Simulation summary

crystal & symmetry & system & functional & remark & result & lab value \\
\hline
Cs2KCu3As2 & R-3m & - & GGA-PBEsol & - & ΔHf -0.21 eV atom⁻¹ & - \\
Hf3Te2 & I4/mmm & +4.5% [100] uniaxial strain & rVV10 & - & average volume per atom 26.0 Å³/atom & - \\
Cs2CdCl2Br2 & I4/mmm & - & LDA & - & average volume per atom 32.6 Å³/atom & - \\
PtNiCuAl3 & P3m1 & - & GGA-PBEsol & - & intrinsic resistivity at 300 K 9.9 μΩ-cm & - \\
ZnBiS2I & C2/m & - & r²SCAN & - & average volume per atom 25.2 Å³/atom & - \\
Nb3S5Se & P3m1 & - & rVV10+SOC & - & density of states within about 0.2 eV of the Fermi energy 0.949 states/eV per atom & - \\
Fe2Al & I4/mcm & - & GGA-PBEsol & - & calculated energy band gap 0.00 eV & - \\
potassium pentafluoroaluminate & P4/mmm & - & optB88-vdW & - & average volume per atom 16.3 Å³/atom & volume 16.45 Å³/atom (diffraction) \\
TaCr2 & Fd-3m & -2% [111] uniaxial strain & HSE & without LO-TO splitting & top zone-centre optical mode 423 1/cm & - \\
Hf2W2N3 & Imm2 & - & r2SCAN+SOC & - & ΔHf -0.86 eV atom⁻¹ & - \\
calcium fluorosilicate & Fm-3m & - & vdW-DF-cx & - & incompressibility 64 GPa & - \\
Ta3MoGe2C2 & P3m1 & - & r²SCAN & - & average volume per atom 13.9 Å³/atom & - \\
Sr2ZrTiO6 & C2/m & +1.6% biaxial strain in the (001) plane, other dimensions held & PBE0 & - & calculated energy band gap 4.80 eV & - \\
Ru2PtAl3 & Cmmm & at 1.5 GPa & GGA-PBEsol & - & lowest optical-branch frequency at the BZ center (negative for an imaginary mode) 113.0 1/cm & - \\
Ti3C2N & P-3m1 & +2.4% [1-100] uniaxial strain & GFN1-xTB (tight binding) & - & lowest optical-branch frequency at the BZ center (negative for an imaginary mode) 141.1 1/cm & - \\
ScNi4Ag & F-43m & - & PET-OMat-S (machine-learned potential) & - & lowest optical-branch frequency at the BZ center (negative for an imaginary mode) 120.8 1/cm & - \\
PrIrPt & Imma & -3% [100] uniaxial strain & GGA-PBEsol & doubtful & average volume per atom 17.9 Å³/atom & - \\
NaBaCaAgBr6 & R3 & - & GGA-PBEsol & - & ΔHf -1.74 eV atom⁻¹ & - \\
Mg2Hg5Te7 & R3m & - & HISS & - & calculated energy band gap 0.62 eV & - \\
Na2Ga2S3Se & P3m1 & at p = 3 GPa & HSE06+D3(BJ) & - & calculated energy band gap 0.00 eV & - \\
TiZr2MoN4 & P3m1 & in the TiNb2MoN4 lattice & GGA-PBEsol & - & magnetic moment per atom 0.04 Bohr magnetons per atom & - \\
strontium orthoplumbate & Cmce & - & TASK & - & me* 0.74 m_e & - \\
BeCu2SiS4 & I-42m & +1% biaxial strain in the (100) plane & r2SCAN+D4 & - & elastic strain energy 1.273 meV per atom; average in-plane stress (tensile positive) 1.232 GPa & - \\
In3P2As & C222 & - & GGA-PBEsol & - & lowest optical-branch frequency at the BZ center (negative for an imaginary mode) 54.24 1/cm; direction-averaged lattice contribution to the thermal conductivity at 300 K 32.50 W/m·K; direction-averaged lattice contribution to the thermal conductivity at 300 K with every element isotopically pure 32.62 W/m·K & - \\